Computed values

| crystal | symmetry | system | functional | remark | result | observed |
|---|---|---|---|---|---|---|
| Ba2TiSnO6 | P4/mmm | +4.5% biaxial strain in the (001) plane | GGA-PBE | - | lattice constant a 4.305 Å; c-axis lattice parameter 7.983 Å; ρ 6.031 g cm⁻³; average nearest-neighbor distance 2.222 Å; minimum first-shell coordination distance d_min of Ba 2.893 Å; maximum first-shell Ba–neighbour separation r_max 3.044 Å | - |
| rutile-type ZrO2 | P42/mnm, tetragonal | -0.75% biaxial strain in the (001) plane | HSE06@PBE | - | calculated direct gap Eg,dir 5.633 eV | unstrained ZrO2 (monoclinic, P21/c): smallest direct gap = 5.3 eV (electron energy loss spectroscopy) |
| Cl6 Cs1 Cu1 In1 Rb1 | F-43m, cubic | - | PET-MAD-S 1.6 (machine-learned potential) | without LO-TO splitting | highest optical phonon frequency at Γ 270 cm^-1 | - |
| rutile GeO2 | - | - | GW (G0W0 from PBE) | - | calculated band gap 3.12 eV | band gap = 4.68 eV (rutile) |
| S3 Zr1 | P21/m, monoclinic | - | rev-vdW-DF2 | - | calculated direct gap Eg,dir 1.192 eV | smallest direct gap = 2.57 eV (ZrSe3 type, single crystal, E perpendicular to b, optical absorption) |
| Ba1 Ge1 Mo1 O6 | P312, trigonal | - | PET-MAD-S 1.6 (machine-learned potential) | - | bulk modulus K 101 GPa | - |
| O6 Sr2 Ti1 Zr1 | P4/mmm, tetragonal | - | GGA-PBEsol | - | lattice constant a 4.036 Å; c-axis lattice parameter 8.002 Å; ρ 5.228 g cm⁻³; average nearest-neighbor distance 2.134 Å; minimum first-shell coordination distance d_min of Ti 1.907 Å; maximum first-shell Ti–neighbour separation r_max 2.018 Å | - |
| Mo2 S3 Te1 | Imm2, orthorhombic | - | PBE+D3(BJ) | - | directionally averaged hole effective mass (harmonic mean) 2.598 m0 | - |
| Hf1 N4 Ti3 | C2/m, monoclinic | +4.5% biaxial strain in the (001) plane, other dimensions held | PET-OMat-S (machine-learned potential) | - | E(ε) − E(0) 70.04 meV atom⁻¹; mean in-plane stress σ∥ (positive = tensile) 22.15 GPa | - |
| CaMgAsI | Pmm2 | - | MACE-MPA-0 (machine-learned potential) | - | atomic volume 36.6 Å^3/atom | - |
| AuInSn | Amm2 | - | PET-OMAD-S (machine-learned potential) | - | E_form -0.20 eV per atom | - |
| hexagonal GaP | - | - | GW (G0W0 from PBE) | - | calculated band gap 1.90 eV | GaP (P63mc): band gap = 2.19 eV (nanostructure, film, 10 K, photoluminescence excitation) |
| Hf3ZrN4 | C2/m | -1% uniaxial strain along [001] | PET-OMat-S (machine-learned potential) | - | E(ε) − E(0) 1.143 meV atom⁻¹; σ (uniaxial, tension positive) -3.086 GPa | - |
| B1 In1 Sb2 | R3m, rhombohedral | - | SevenNet-l3i5 (machine-learned potential) | - | shear modulus (VRH average) 14.40 GPa; Young's modulus E in the Hill approximation 38.90 GPa; c11 54.68 GPa; c12 23.62 GPa; c13 49.44 GPa; c33 100.2 GPa | - |
| Cd2Sb2O5 | P-3m1 | - | SevenNet-l3i5 (machine-learned potential) | doubtful: it includes the strain energy of another functional's geometry | E_form -0.93 eV per atom | - |
| Ga5 In1 N6 | P3m1, trigonal | +3% biaxial strain in the (0001) plane | r²SCAN | - | directionally averaged hole effective mass (harmonic mean) 0.583 m0; E(ε) − E(0) 24.68 meV atom⁻¹; mean in-plane stress σ∥ (positive = tensile) 10.45 GPa | - |